Compound; Symmetry; System; Theory; Remark; Volume [Å³ per atom]; observed
calcite-type ZnCO3; -; -; PBEsol+U; -; 8.7; volume 9.39 Å³/atom (diffraction)
Zn2SeTe; Pmn2_1; -; SevenNet-0 (machine-learned potential); -; 26.5; -
ZrHfTi2O8; P-1; biaxially strained by +2% in the (001) plane; CHGNet 0.3.0 (machine-learned potential); -; 12.0; -
Ti2WNiSi4; Pm; -; GGA-PBEsol; -; 13.7; -
Ba2ZrTiO6; Pmm2; -; DFT-LDA; -; 13.5; -
CoPtSn4; P4/mmm; -; MACE-MPA-0 (machine-learned potential); -; 21.6; -
WO3; Cmcm; -; DFT-LDA; -; 13.5; WO3 (P21/c): volume 13.22 Å³/atom (diffraction)
GaAlAs2; P-4m2; -4.5% biaxial strain in the (001) plane; GFN1-xTB (tight binding); -; 21.8; -
WTiS4; Imma; under an applied pressure of 20 GPa; GGA-PBEsol; -; 14.6; -
K2TaNbO6; Fm-3m; under an applied pressure of 7.5 GPa; PET-MAD-S 1.6+D3(BJ) (machine-learned potential); -; 12.2; -
Mg2SnSiN4; I-4; uniaxially strained by -0.75% along [100]; DFT-LDA; -; 11.9; -
CdZnO2; P-4m2; -; RPBE; -; 14.9; -
simple cubic As; -; -; RPBE; -; 21.4; As (R-3m): volume 21.33 Å³/atom (78 K, diffraction)
GeS2; Ibam; biaxially strained by +2.4% in the (001) plane; r2SCAN+D3(BJ); -; 27.1; unstrained GeS2 (I-42d): volume 22.88 Å³/atom (diffraction)
c-Si; -; -; GGA-PBEsol; -; 20.3; volume 20.02 Å³/atom (298 K, diffraction)
ZrMoN2; R-3m; under an applied pressure of 20 GPa; r²SCAN; -; 10.4; -
Rb2CdHfSe4; P-6m2; -; PET-OMat-S (machine-learned potential); -; 35.8; -
Pd2Cu3; P4/mmm; -; DFT-LDA; -; 12.3; -
CdHgS2; Cm; uniaxially strained by +0.5% along [100]; GGA-PBEsol; -; 25.2; -
BAl2N3; P3m1; under an applied pressure of 3 GPa; GGA-PBEsol; -; 8.9; -
BaTi2SnO6; P4/mmm; -; SCAN; -; 12.4; -
tetragonal perovskite BaTiO3; -; biaxially strained by +1% in the (001) plane; PBEsol+U; doubtful; 12.9; unstrained BaTiO3 (P4mm): volume 12.85 Å³/atom (diffraction)
HfSi; Cmmm; -; RPBE; -; 18.1; HfSi (Pnma): volume 16.97 Å³/atom (diffraction)
GaFeO3; R-3; uniaxially strained by -4.5% along [1-100]; PET-OMat-S (machine-learned potential); -; 10.1; -